Calculated properties

[PET-OMat-S (machine-learned potential)] chalcostibite CuSbS2, uniaxial [100] strain of +3.6%: cell volume per atom = 21.6 Å^3/atom; vs measured: unstrained CuSbS2 (Pnma): volume = 20.70 Å³/atom (diffraction)
[DFT-LDA] CaMgTe2 (#166): cell volume per atom = 27.4 Å^3/atom
[PET-OMAD-S+D3(BJ) (machine-learned potential)] Cu2InAlSeS3 (P1): cell volume per atom = 19.5 Å^3/atom
[r2SCAN meta-GGA] MgZnO2 (P-6m2), +2% biaxial strain in the (10-10) plane: cell volume per atom = 11.3 Å^3/atom
[r²SCAN+rVV10] Mg2Si2PSbAs2 (C2): cell volume per atom = 24.0 Å^3/atom
[r2SCAN meta-GGA] Pt4Cd (#166): cell volume per atom = 15.9 Å^3/atom
[MACE-MPA-0 (machine-learned potential)] ZnY2O4 (#63): cell volume per atom = 13.7 Å^3/atom
[PET-OMat-S (machine-learned potential)] V2Pd8NiRu (#12): cell volume per atom = 14.4 Å^3/atom
[WC] ordered Na0.5Li1.5BF5 (#12), -0.5% equibiaxial strain in (001): cell volume per atom = 10.9 Å^3/atom
[DFT (PBEsol)] ordered BaPtZn0.75Cd0.25 (#44): cell volume per atom = 25.7 Å^3/atom
[BEEF-vdW] ordered Mg1.5Cd0.5Pd3Si (#160): cell volume per atom = 16.8 Å^3/atom
[CHGNet 0.3.0 (machine-learned potential)] BaNi2P2 (#139), +2.4% equibiaxial strain in (001): cell volume per atom = 18.8 Å^3/atom
[OFR2] Ta2AlC MAX phase (#194): cell volume per atom = 14.2 Å^3/atom
[DFT (PBEsol)] FrAt (Pm-3m): cell volume per atom = 51.0 Å^3/atom
[r2SCAN meta-GGA] AlInPBi (Pmm2): cell volume per atom = 28.5 Å^3/atom
[r²SCAN-L] YbRu2Si2 (#139): cell volume per atom = 16.6 Å^3/atom
[GFN1-xTB (tight binding)] AlB4N5 (#119), uniaxial [110] strain of +2%: cell volume per atom = 7.0 Å^3/atom
[r²SCAN+SOC] Na2LuScSeS3 (#6): cell volume per atom = 21.5 Å^3/atom
[PET-OMAD-S (machine-learned potential)] ordered Ge0.125Si0.875 (#115), uniaxial [001] strain of -3%: cell volume per atom = 20.1 Å^3/atom
[DFT (PBEsol)] SrMgSb (#139), P = 2 GPa: cell volume per atom = 27.6 Å^3/atom
[rev-vdW-DF2] alpha-PbO2-type TiO2: cell volume per atom = 10.4 Å^3/atom; vs measured: TiO2 (P42/mnm): volume = 10.41 Å³/atom (diffraction)
[DFT (PBEsol)] Cs4AgI3 (#65), P = 2 GPa: cell volume per atom = 47.2 Å^3/atom
[DFT (PBEsol)] V2Nb2CN3 (P4mm): cell volume per atom = 9.7 Å^3/atom
[optPBE-vdW] MgAs2 (#33): cell volume per atom = 27.9 Å^3/atom